In experiments on CrSi2 (P6222), the formation enthalpy is -23.1 kcal/mol (298 K). Calculations on CrSi2 (Fddd) with PET-OMat-S (machine-learned potential) yield a formation energy of -0.32 eV per atom.
With DSH, we obtain for SiSeH2 (Cm) a calculated bandgap of 3.10 eV.
With HSEsol, we obtain for Ti2CoAl (F-43m) (remark: doubtful) a magnetic moment of 0.51 μB/atom.
Calculations on Ga2ScYN4 (C2/m) with r²SCAN+D3(BJ)-ATM yield a frequency of the lowest Γ-point optical mode (negative values denote imaginary frequencies) of 121.5 cm⁻¹, a mean clamped-ion dielectric constant of 7.925 and a polarization-averaged long-wavelength refractive index of 2.815.
With HSE03, we obtain for Cu2NiSc3 (P4/mmm) a D(E) averaged from about 0.2 eV below to about 0.2 eV above EF of 0.643 states/eV per atom.
Calculations on TiNa2Rb2Se4 (C222) with r2SCAN yield an average volume per atom of 34.6 Å³/atom.
Calculations on Sn2Cd2P3Sb (C2) with PET-OMat-S (machine-learned potential) (remark: without LO-TO splitting) yield a highest phonon wavenumber at q = 0 (without LO–TO splitting) of 309 cm⁻¹.
With r2SCAN, we obtain for Cd5SeTe4 (R3m) a frequency of the lowest Γ-point optical mode (negative values denote imaginary frequencies) of 21.28 cm⁻¹.
Calculations on Hf2SrBa3Se8 (C2) with PBEsol yield a mean clamped-ion dielectric constant of 5.642 and a polarization-averaged long-wavelength refractive index of 2.375.
Calculations on La3NOS2 (C2/m) with r2SCAN (remark: doubtful) yield a directionally averaged hole effective mass (harmonic mean) of 3.166 m₀.
Measurements on unstrained ZnTe (zinc blende, F-43m) find a highest zone-centre phonon of 177 cm⁻¹ (single crystal, 300 K, off-resonance Raman). Calculations on hexagonal ZnTe (P6_3mc) (-0.75% equibiaxial strain in (10-10)) with PBEsol (remark: without LO-TO splitting) yield a highest phonon wavenumber at q = 0 (without LO–TO splitting) of 185 cm⁻¹.
With PBEsol+DMFT, we obtain for cubic perovskite FeSrO3 (Pm-3m) a maximum long-time d-shell magnetic moment in the paramagnetic phase of 3.704 μB and a maximum instantaneous local moment of a d shell of 3.872 μB.
With PET-OMAD-S (machine-learned potential), we obtain for AlZn2Cu3 (Cmmm) (lattice fixed to that of Au3Zn2Al) a frequency of the lowest Γ-point optical mode (negative values denote imaginary frequencies) of -33.06 cm⁻¹.
Calculations on alpha-VIr (Cmmm) (-1.5% uniaxial strain along [100]) with LDA yield a calculated bandgap of 0.00 eV.
Calculations on Hg5SSe4 (I-4) with r2SCAN yield a frequency of the lowest Γ-point optical mode (negative values denote imaginary frequencies) of 19.00 cm⁻¹.
With PBEsol, we obtain for Cu2GaScO4 (P-6m2) (superlattice period 2 + 2) an arithmetic mean of the Voigt and Reuss shear moduli of 49.92 GPa, a VRH Young's modulus of 135.1 GPa, a Voigt-Reuss-Hill Poisson ratio ν_VRH of 0.353, a longitudinal sound velocity vl (polycrystalline) of 6.397 km s⁻¹, a polycrystalline shear wave velocity of 3.046 km s⁻¹ and an elastic Debye temperature θD of 448.1 K.